We ran r2SCAN meta-GGA on HfRuB$_{2}$ (space group Pnma, #62) and found that its shear modulus G is 138 GPa and its Young modulus is 351 GPa.
When Y$_{2}$ScN$_{3}$ (space group P$\bar{3}$m1, #164) is calculated with HSE06 hybrid DFT, the theoretical direct band gap is 1.63 eV and the bandgap calculated with spin–orbit coupling (SOC) is 0.97 eV.
When PbMg$_{17}$Zn$_{18}$Se$_{18}$S$_{18}$ (space group P3m1, #156) is calculated with HSEsol, the ΔE$_{f}$ is -1.17 eV per atom.
When a (11$\bar{2}$0)-oriented MgScAlO$_{4}$ surface (space group R3m, #160) is calculated with r²SCAN+rVV10, the specific surface energy is 1.60 J/m2.
When ZnWO$_{4}$ (space group P2/c, #13) is calculated with r²SCAN+U+rVV10, the bulk modulus is 170 GPa. As measured, it has a bulk modulus of 145 GPa (wolframite, powder, high-pressure x-ray diffraction).
When Sr$_{4}$TmO(BO$_{3}$)$_{3}$ (space group Cm, #8) is calculated with r²SCAN+rVV10, the calculated density is 4.80 g cm⁻³ and the energy relative to the most stable decomposition products is 36 meV/atom.
When AgCuCdSiSe$_{4}$ (space group Pc, #7) is calculated with r²SCAN+rVV10, the bulk modulus is 62 GPa.
We ran r²SCAN+rVV10 on PbNbSe$_{2}$ (space group P6$_{3}$/mmc, #194) and found that its net magnetization is 0.00 μB/atom.
We ran r2SCAN meta-GGA on the (-311) surface of PtGe15Te8Se8 (space group P1) (remark: may be polar) and found that its specific surface energy is 0.26 J/m2.
We ran r2SCAN meta-GGA on Ti$_{8}$Pd$_{30}$Hg$_{2}$C (space group I4/mmm, #139) (NSP calculation) and found that its calculated density is 10.84 g cm⁻³, its E$_{coh}$ is 4.65 eV per atom and its total density of states (TDOS) at E$_{F}$ is 0.347 per eV per atom.
We ran r2SCAN meta-GGA on PuNi3-type GdFe$_{3}$ and found that its average formation energy E$_{f}$ for a vacancy set is 1.95 eV.
We ran r2SCAN meta-GGA on the (11-20) surface of CdZn4S5 (space group P3m1) and found that its specific surface energy is 0.42 J/m2.
We ran r2SCAN meta-GGA on Al$_{2}$MoO$_{6}$ (space group P4$_{2}$/mnm, #136) and found that its self-trapping energy of the electron polaron is 0.27 eV and its self-trapped electron level depth is 1.05 eV.
When Cu$_{2}$ZnGeTe$_{2}$S$_{2}$ (space group P1, #1) is calculated with r2SCAN meta-GGA, the shear modulus G is 31 GPa and the Young modulus is 81 GPa.
When hexagonal FeInO$_{3}$ is calculated with HSE06 hybrid DFT, the theoretical direct band gap is 3.10 eV.
When Sc$_{3}$GaO$_{6}$ (space group Ia$\bar{3}$, #206) is calculated with r²SCAN+rVV10, the volume is 11.3 Å³ per atom.